Simulation summary

formula; symmetry; case; method; volume per atom [A^3/atom]; measured
Ba4SbAs3O14; C2/m; -; PBEsol; 13.4; -
HfC₂; P6/mmm; -; r2SCAN+SOC; 9.7; -
SrPd3PtAg; R3m; -; r2SCAN; 18.4; -
TeBr3; Cm; at 0.5 GPa; PET-OMat-S+D3(BJ) (machine-learned potential); 32.3; -
titanium nitride (TiN); Pm3̄m; -; PET-OMAD-S (machine-learned potential); 11.3; TiN (Fm-3m): volume = 9.51 Å³/atom (diffraction)
BiAsTe; C2/m; pressure: 1 GPa; rVV10; 32.2; -
wurtzite gallium nitride; P6₃mc; (101̄0) biaxial strain, ε = +3%; PBEsol; 11.8; unstrained GaN (P63mc): volume = 11.52 Å³/atom (diffraction)
FrRb₃Se₂; P4̄m2; -; PBEsol; 44.1; -
In2Ga2As2PSb; Cmm2; -; PBEsol; 26.1; -
Rb₂AgRhH₆; P3̄m1; -; LDA; 15.1; -
Pb₃SnO₆; R3̄; -; PET-OMat-S (machine-learned potential); 15.0; -
zinc silicate (Zn₂SiO₄); I4̄2d; pressure: 9 GPa; MACE-MPA-0 (machine-learned potential); 11.1; Zn2SiO4 (R-3) at ambient pressure: volume = 12.52 Å³/atom (diffraction)
Pd₅AgTe; P4/mmm; -; optB88-vdW; 18.0; -
KYIn₂I₃Cl₃; P1; -; PET-OMAD-S (machine-learned potential); 36.4; -
ordered Ga₀.₆In₀.₄Bi; I4̄m2; (100) biaxial strain, ε = +2.4%; PBEsol; 35.1; -
BiTe₂; C2/m; -; HSE06; 36.2; -
Ag₅Sn; R32; -; HSE12s; 18.7; -
ScCdAu₄; F4̄3m; -; r2SCAN; 19.2; -
wurtzite boron arsenide; -; -; CHGNet 0.3.0 (machine-learned potential); 14.1; BAs (F-43m): volume = 13.63 Å³/atom (diffraction)
BaCuAl₂; R3̄m; -; AM05; 24.1; -
Cu2SnS3; Imm2; -; HISS; 20.1; Cu2SnS3 (Cc): volume = 20.06 Å³/atom (293 K, diffraction)
ordered Mg₀.₂₅Cd₀.₇₅Se₀.₂₅Te₀.₇₅; Pmm2; uniaxial strain ∥ [010]: -2%; r2SCAN; 32.8; -
MgScAuPt; P4mm; -; r2SCAN; 17.7; -
CV2; P-3m1; -; LDA; 10.3; CV2 (Pbcn): volume = 10.99 Å³/atom (diffraction)